First-principles data

Task: estimate the the learned potential PET-OMATPES, at its own relaxed structure and not DFT's result for Al₂Mn (#71).
Answer: V_0 (MLIP-relaxed structure) 13.63 Å^3/atom, MLFF-predicted E_form after MLFF relaxation -0.238 eV/atom and formation energy with respect to competing phases, with relaxations and energies from the same ML interatomic potential 54 meV atom⁻¹

Task: estimate the the learned potential PET-MAD, at its own relaxed structure and not DFT's result for antimony(III) telluride (Sb₂Te₃) (#11).
Answer: V_0 (MLIP-relaxed structure) 35.11 Å^3/atom, MLFF-predicted E_form after MLFF relaxation -0.151 eV/atom and formation energy with respect to competing phases, with relaxations and energies from the same ML interatomic potential -41 meV atom⁻¹
In experiments on Sb2Te3 (R-3m), the volume is 31.97 Å³/atom (302 K, diffraction). In experiments on Sb2Te3 (rhombohedral, R-3m), the formation enthalpy is -56.5 kJ/mol (298 K).

Q: What does the learned potential PET-MAD, at its own relaxed structure and not DFT's give for strontium arsenide (Sr₃As₂) (#62)?
A: The V_0 (MLIP-relaxed structure) is 32.50 Å^3/atom, the MLFF-predicted E_form after MLFF relaxation is -1.336 eV/atom and the formation energy with respect to competing phases, with relaxations and energies from the same ML interatomic potential is 26 meV atom⁻¹.
When Sr3As2 (phase not stated) is measured, the formation enthalpy is -147.3 kcal/mol (298 K).

Task: estimate the the learned potential PET-MAD, at its own relaxed structure and not DFT's result for AgAuO₂ (#12).
Answer: V_0 (MLIP-relaxed structure) 14.54 Å^3/atom, MLFF-predicted E_form after MLFF relaxation -0.166 eV/atom and formation energy with respect to competing phases, with relaxations and energies from the same ML interatomic potential 45 meV atom⁻¹